First-principles data

CuS₃Y₄ (Cmmm, #65); r²SCAN; average volume per atom 21.7 Å3/atom
AuLa₂Pd₃Sb₄ (P-4m2, #115); r²SCAN; average volume per atom 23.4 Å3/atom
Ag₁₅Mg₄Sn (P4/mmm, #123); r²SCAN; average volume per atom 17.7 Å3/atom
Al₂EuSi₂ (P-3m1, #164); r²SCAN; average volume per atom 21.4 Å3/atom; vs experiment: volume 21.98 Å³/atom (293 K, diffraction)
BaTe₃Zr (Pnma, #62); r²SCAN+rVV10; average volume per atom 33.5 Å3/atom
AgScSe₂ (Cm, #8); r²SCAN; average volume per atom 22.0 Å3/atom
AgCu₄F₇ (Imm2, #44); r²SCAN; average volume per atom 12.5 Å3/atom
CaRhIrAs2 (I-4m2); r²SCAN; average volume per atom 18.8 Å3/atom
ScIrPdGa (F-43m); r²SCAN; average volume per atom 15.5 Å3/atom
NiPdSc₂ (P4/mmm, #123); r²SCAN; average volume per atom 16.7 Å3/atom
Ga₂PdPt₂Sr (P-3m1, #164); r²SCAN; average volume per atom 19.2 Å3/atom
O₄ScTa (C2/c, #15); r²SCAN; average volume per atom 11.0 Å3/atom
C₇H₅Cl₂NO (Cc, #9); r²SCAN+rVV10; average volume per atom 11.8 Å3/atom; vs experiment: volume 12.56 Å³/atom (213 K, diffraction)
C₁₇H₁₆N₂S₃ (P-1, #2); r²SCAN+rVV10; average volume per atom 10.3 Å3/atom
NiPt₅V₂ (Pbam, #55); r²SCAN; average volume per atom 14.3 Å3/atom
MnGa2S4 (P-42m); r²SCAN; average volume per atom 21.6 Å3/atom; vs experiment: MnGa2S4 (C2/c): volume 20.77 Å³/atom (diffraction)
AgBaCl₅Rb₂ (Cmc2₁, #36); r²SCAN+rVV10; average volume per atom 30.6 Å3/atom
Ag5Al2 (P-1); r²SCAN; average volume per atom 16.6 Å3/atom
BiInSr₄ (Pmmn, #59); r²SCAN; average volume per atom 37.6 Å3/atom
Pb5S2I6 (C2/m); r²SCAN+rVV10; average volume per atom 35.7 Å3/atom; vs experiment: volume 35.26 Å³/atom (diffraction)
Mg2Ni3Al (R-3m); r²SCAN; average volume per atom 13.6 Å3/atom
Bi₂KPb₂Rb (Imm2, #44); r²SCAN+rVV10; average volume per atom 36.6 Å3/atom
Mn₂Ni₃Pd₃ (Pmmm, #47); r²SCAN; average volume per atom 13.1 Å3/atom
TiTaMo (Cm); r²SCAN; average volume per atom 16.7 Å3/atom